Simulation summary

Formula & Symmetry & Theory & Mean atomic volume [A^3/atom] & experiment \\
\hline
orthorhombic Ba$_{2}$ZnBi$_{2}$ & Ibam, orthorhombic & r2SCAN & 38.0 & volume 36.96 Å³/atom (200 K, diffraction) \\